We ran DFT-r2SCAN on GeSe [P63/mmc] (at 0.5 GPa) and found that its volume is 23 Å³/atom. When GeSe (Pnma) at ambient pressure is measured, the volume is 22.57 Å³/atom (diffraction).
We ran SevenNet-0 (machine-learned potential) on SrCaHf2O6 [P4/mmm] and found that its shear modulus (Hill average) is 90.14 GPa, its Young's modulus (Hill average) is 229.2 GPa, its elastic constant C11 is 341.8 GPa, its elastic constant C12 is 82.05 GPa, its elastic constant C13 is 79.78 GPa and its elastic constant C33 is 338.4 GPa.
We ran B1WC on MgHF [Pmn21] and found that its onset of strong absorption (10 per μm) is 6.745 eV, its reflectance at 589 nm is 4.814 %, its refractive index at 589 nm is 1.562, its extinction coefficient at 589 nm is 0.000, its refractive index at 193 nm is 1.989 and its extinction coefficient at 193 nm is 0.011.
We ran DFT-r2SCAN on CuCPS [R3m] and found that its hole mass (harmonic mean over directions) is 0.521 m_e.
We ran DFT (LDA) on Tl2AuI3Br2 [P-1] (remark: doubtful: the gap is so narrow that the bands may be inverted) and found that its mean electron effective mass is 0.12 m_e.
When bunsenite (NiO) (+1.6% biaxial strain in the (001) plane) is calculated with WC (remark: not the ground state), the net magnetic moment is 0.8 μB/atom.
We ran DFT-PBEsol on HfZrGe2O8 [Cm] (remark: doubtful) and found that its hole mass (harmonic mean over directions) is 2.301 m_e.
When Fe5PtCoNi3 [P4mm] (-0.8% biaxial strain in the (001) plane) is calculated with DFT-PBEsol, the volume is 11 Å³/atom.
We ran OFR2 on Cs4PtO4 [C2/m] (+3% biaxial strain in the (001) plane) and found that its density of states within about 0.2 eV of the Fermi level is 1.411 states/eV per atom.
We ran DFT-r2SCAN on CePtPO [P4/nmm] and found that its volume is 16 Å³/atom.
We ran DFT-HSE06 on Sc3InSe3S3 [R3] and found that its lattice constant a is 6.635 Å, its lattice constant c is 18.08 Å, its density is 4.211 g/cm³ and its mean distance to the nearest neighbour is 2.617 Å.
When Mn4RhPt [F-43m] is calculated with PET-OMat-S (machine-learned potential) (remark: not the ground state), the volume is 12 Å³/atom.
When cubic perovskite BaTiO3 is calculated with DFT-PBEsol, the onset of strong absorption (10 per μm) is 2.581 eV, the reflectance at 589 nm is 23.76 %, the refractive index at 589 nm is 2.893, the extinction coefficient at 589 nm is 0.155, the refractive index at 193 nm is 2.225 and the extinction coefficient at 193 nm is 0.726. In the lab, it shows a refractive index of 2.4 (cubic perovskite, single crystal).
We ran DFT-PBEsol on Mn3Ge [Pm-3m] (spins 120° order) and found that its volume is 12 Å³/atom.
When C4H5N3O2 [P1] (at 1.5 GPa) is calculated with r2SCAN+D4, the theoretical smallest direct gap is 2.368 eV.
When C10H6B2F4N4 [C2/m] is calculated with HSE06+D3(BJ), the lowest optical phonon at the zone centre (negative if imaginary) is 49.49 cm⁻¹.
We ran DFT-HSE06 on SnCl2F [I4/mmm] and found that its lattice constant a is 7.438 Å, its lattice constant c is 8.661 Å, its density is 2.892 g/cm³, its mean distance to the nearest neighbour is 2.258 Å, its shortest distance from Cl to its first shell of neighbours is 2.421 Å and its longest distance from Cl to its first shell of neighbours is 2.421 Å.
We ran r2SCAN+SOC on BaIrRh2In4 [R-3m] (+3% biaxial strain in the (11-20) plane) and found that its theoretical band gap is 0.0 eV.
When C8H8O2Te2 [P-1] (at 1.5 GPa) is calculated with HSE06+D3(BJ), the volume is 10 Å³/atom.
When PtFe2CoNi [P4mm] is calculated with DFT-HSE06, the theoretical band gap is 0.0 eV.
When ZrNi2In5 [I4/mmm] is calculated with AM05, the volume is 18 Å³/atom.
We ran DFT-PBEsol on V2MoO6 [P-31m] and found that its net magnetic moment is 0.4 μB/atom.
We ran PET-OMat-S (machine-learned potential) on Li4Pd2GaAl [P-6m2] and found that its bulk modulus is 48 GPa.
We ran SOGGA on Y4P3Bi [Pm-3m] and found that its volume is 24 Å³/atom.
We ran DFT-PBEsol on M'-LuTaO4 (+1% biaxial strain in the (100) plane) and found that its volume is 12 Å³/atom. In experiments on unstrained LuTaO4 (P2/c), the volume is 11.92 Å³/atom (diffraction).
We ran DFT-r2SCAN on In2MnZr2S6 [C2/m] and found that its largest spin moment on one atom is 4.299 μB.
We ran DFT (LDA) on RbKAg2Te2 [P-3m1] and found that its theoretical band gap is 0.3 eV.
We ran DFT-r2SCAN on AgGa2PSe2 [I-4m2] and found that its onset of strong absorption (10 per μm) is 2.434 eV, its reflectance at 589 nm is 26.81 %, its refractive index at 589 nm is 3.104, its extinction coefficient at 589 nm is 0.346, its refractive index at 193 nm is 2.118 and its extinction coefficient at 193 nm is 2.190.
When Sc2Te3 [Fddd] is calculated with MACE-MPA-0 (machine-learned potential), the volume is 31 Å³/atom. As measured, it has a volume of 29.41 Å³/atom (298 K, diffraction).
We ran DFT-PBEsol on Ca2WInO6 [Fm-3m] and found that its lowest optical phonon at the zone centre (negative if imaginary) is -220.4 cm⁻¹.
We ran DFT-r2SCAN on Pb3SnS4 [C2/c] (-1% uniaxial strain along [001]) and found that its theoretical smallest direct gap is 0.236 eV.
When Ba2PtCu [Amm2] is calculated with DFT-PBEsol, the density of states within about 0.2 eV of the Fermi level is 0.655 states/eV per atom, the mean Fermi velocity is 4.230 10⁵ m/s, the shear modulus (Hill average) is 15.23 GPa, the Young's modulus (Hill average) is 39.48 GPa, the energy relative to the R3m structure is 30.13 meV/atom and the Poisson's ratio (Hill average) is 0.296.